{"formula": "CuPt-ordered GaAs0.5Sb0.5", "xc": "PET-MAD-S 1.6 (machine-learned potential)", "elastic tensor component C44 [GPa]": 31.12, "ν_H": 0.246, "hardness (Vickers, empirical estimate) [GPa]": 5.186, "polycrystalline longitudinal elastic wave velocity v_l [km s⁻¹]": 4.346, "aggregate shear-wave velocity V_S [km s⁻¹]": 2.522, "Debye characteristic temperature from elastic data [K]": 281.8}
{"formula": "cubic SrHfO3", "xc": "PBE", "average volume per atom [Å3/atom]": 14}
{"formula": "hexagonal ordered Ta0.5Nb0.5S2", "sg": "P-6m2", "xc": "SevenNet-0 (machine-learned potential)", "remark": "doubtful: it includes the strain energy of another functional's geometry", "formation energy per atom [eV/atom]": -1.0}
{"formula": "tetragonal AgNaO", "sg": "P4/mmm", "xc": "PBEsol", "Debye characteristic temperature from elastic data [K]": 341.0}
{"formula": "orthorhombic ordered Ta0.25Nb0.75N", "sg": "Pmmm", "xc": "PBE", "formation energy per atom [eV/atom]": -1.0}
{"formula": "MnN", "sg": "I-4m2", "case": "+1.5% biaxial strain in the (001) plane", "xc": "WC", "magnetic moment [Bohr magnetons per atom]": 0.0}
{"formula": "orthorhombic ZrSi2O6", "sg": "C222", "xc": "PBEsol", "lattice constant a [Å]": 5.187, "b-axis length [Å]": 9.909, "c-axis lattice parameter [Å]": 6.006, "density [g/cm³]": 2.618, "mean NN distance [Å]": 1.659, "shortest O–neighbor distance in the first coordination shell [Å]": 1.621}
{"formula": "tetragonal ordered In0.75Ga0.25Te", "sg": "I422", "xc": "PET-MAD-S 1.6 (machine-learned potential)", "average volume per atom [Å3/atom]": 32}
{"formula": "orthorhombic Sb2Se3", "sg": "Pnma", "xc": "PBE+D3(BJ)", "lattice constant a [Å]": 11.68, "b-axis length [Å]": 3.987, "c-axis lattice parameter [Å]": 11.32, "density [g/cm³]": 6.051, "mean NN distance [Å]": 2.691, "shortest Se–neighbor distance in the first coordination shell [Å]": 2.640, "expt.": "a = 11.68, b = 3.98, c = 11.58 Å (diffraction, on the paper's own axes), density = 5.81 g/cm³ (orthorhombic, 298 K)"}
{"formula": "hcp Al", "sg": "P63/mmc", "xc": "MACE-MPA-0 (machine-learned potential)", "remark": "without LO-TO splitting", "highest Γ-point phonon frequency [cm^-1]": 234}
{"formula": "monoclinic Hf2Ta3WC6", "sg": "C2", "xc": "SevenNet-l3i5 (machine-learned potential)", "Voigt–Reuss–Hill shear modulus [GPa]": 147.3, "isotropic Young's modulus in the Voigt–Reuss–Hill (VRH) scheme [GPa]": 376.8}
{"formula": "HgZnSTe", "sg": "P3m1", "xc": "LDA", "average volume per atom [Å3/atom]": 26}
{"formula": "zincblende PbSe", "xc": "r2SCAN", "computed energy band gap [eV]": 0.8, "expt.": "PbSe (phase not stated): band gap = 0.27 eV (300 K, at L point)"}
{"formula": "TaSbV2O10", "sg": "P4", "xc": "PBEsol", "computed energy band gap [eV]": 1.5}
{"formula": "orthorhombic BaSrCuO3", "sg": "Imm2", "xc": "AM05", "remark": "doubtful: it includes the strain energy of another functional's geometry", "formation energy per atom [eV/atom]": -2.2}
{"formula": "monoclinic Au3PdSb", "sg": "P2/m", "xc": "PET-OMat-S (machine-learned potential)", "remark": "without LO-TO splitting", "highest Γ-point phonon frequency [cm^-1]": 163}
{"formula": "MgS", "sg": "P63mc", "case": "-2.25% biaxial strain in the (11-20) plane", "xc": "GW (G0W0 from PBEsol)", "computed lowest direct bandgap [eV]": 4.979}
{"formula": "Mg2Cd3STe4", "sg": "Cm", "case": "-2.4% uniaxial strain along [010]", "xc": "PBE", "average volume per atom [Å3/atom]": 33}
{"formula": "TaMoS2Se2", "case": "sheet", "xc": "r2SCAN", "average DOS within approximately ±0.2 eV of the Fermi level [states/eV per atom]": 0.372}
{"formula": "monoclinic CoAgCu2", "sg": "C2/m", "xc": "PBE", "formation energy per atom [eV/atom]": 0.3}
{"formula": "spinel Na2WO4", "case": "+2.4% biaxial strain in the (001) plane, other dimensions held", "xc": "PBE", "conduction-band effective mass [m_e]": 0.56}
{"formula": "rhombohedral GeSe", "xc": "optB88-vdW", "average volume per atom [Å3/atom]": 25, "expt.": "GeSe (Pnma): volume = 22.57 Å³/atom (diffraction)"}
{"formula": "rhombohedral ordered Cd0.8Hg0.2Te", "sg": "R3m", "case": "-1.6% biaxial strain in the (0001) plane", "xc": "PBEsol", "perpendicular strain ε_⊥ along the (0001) normal [%]": 1.346}
{"formula": "InAlO3", "sg": "R32", "case": "+0.75% uniaxial strain along [0001]", "xc": "r2SCAN", "conduction-band effective mass [m_e]": 0.29}